- CdZn2Sn3Se3Te3 [P31m, trigonal]: PET-MAD-S 1.6 (machine-learned potential) lowest ω_opt(Γ) (< 0 if imaginary) 40.05 cm-1
- Mo3Ta4 [C2/m, monoclinic]: SOGGA11 ΔEf -0.18 eV/atom
- Ni2RuAlC [P4/mmm, tetragonal]: MS1 (remark: doubtful: it includes the strain energy of another functional's geometry) ΔEf -0.14 eV/atom
- C4H10N2O4 [P212121]: DFT-LDA calculated band gap 4.76 eV; vs lab value: optical gap 5.1 eV (single crystal, UV-vis absorbance and diffuse reflectance edge)
- Co6Rh [C2/m, monoclinic], under biaxial strain of +1% in the (001) plane: DFT (r2SCAN) net magnetic moment μ 1.75 Bohr magnetons per atom
- Ir4B [R-3m, rhombohedral]: DFT-LDA density of states within about 0.2 eV of the Fermi energy 0.945 states/eV per atom
- SnSi6C2Ge5 [R3m, rhombohedral]: TM (remark: doubtful: it includes the strain energy of another functional's geometry) ΔEf 0.25 eV/atom
- MgCd3Zn2S6 [P3m1]: DFT (r2SCAN) volume 23.0 Å³/atom
- Hf3TiBi2As2 [P-6m2]: WC density of states within about 0.4 eV of the Fermi energy 0.377 states/eV per atom
- Mg4RbSb3 [P4/mmm, tetragonal]: r2SCAN+D4 calculated direct band gap 1.450 eV
- PdSrSb [P63/mmc, hexagonal]: PET-OMat-S (machine-learned potential) volume 27.9 Å³/atom
- Rh3Ti [P63/mmc, hexagonal]: DFT (PBEsol) density of states within about 0.2 eV of the Fermi energy 0.855 states/eV per atom
- ordered TiSe1.5Te0.5 [P3m1, trigonal]: PET-OMat-S (machine-learned potential) (remark: doubtful: it includes the strain energy of another functional's geometry) ΔEf -0.90 eV/atom
- BiEu2Sb2 [Immm, orthorhombic], at a pressure of 0.5 GPa: DFT (PBEsol) volume 29.4 Å³/atom
- Mg3SrGe8O20 [Pm, monoclinic]: DFT (r2SCAN) (remark: doubtful) directional harmonic mean hole mass ⟨1/mh*⟩⁻¹ 3.285 mₑ
- monoclinic WNiO4, at a pressure of 4 GPa: DFT (PBEsol) volume 10.2 Å³/atom; vs lab value: WNiO4 (P2/c) at ambient pressure: volume 10.65 Å³/atom (diffraction)